First-principles data

| Formula | Space group | Case | Method | Result | measured |
|---|---|---|---|---|---|
| PbGeSe2Te | - | sheet, bilayer, 0° twist, Se atop Pb | rVV10 | lattice parameter a 3.985 angstrom; mean nearest-neighbour distance 2.831 angstrom; thickness excluding van der Waals radii 17.96 angstrom; interlayer separation d (center to center) 10.21 angstrom | - |
| HfZrTi2Si4 | Pm, no. 6 | superlattice period 1 + 1 | PET-OMat-S (machine-learned potential) | formation energy per atom -0.8 eV atom⁻¹ | - |
| LaPt2AlSi | P4/nmm, no. 129 | - | optB88-vdW | mean density of states in a window of roughly ±0.4 eV centred on EF 0.533 states/eV per atom | - |
| LaPtGe | I41md, no. 109 | - | r²SCAN | lattice parameter a 4.290 angstrom; c-axis lattice parameter 15.02 angstrom; mass density 9.767 g/cm3; mean nearest-neighbour distance 2.746 angstrom; average bond length from Ge to its 3 closest atoms 2.490 angstrom | a = 4.265 Å (tetragonal, non-centrosymmetric ordered alpha-ThSi2 type, 300 K, synchrotron powder XRD) |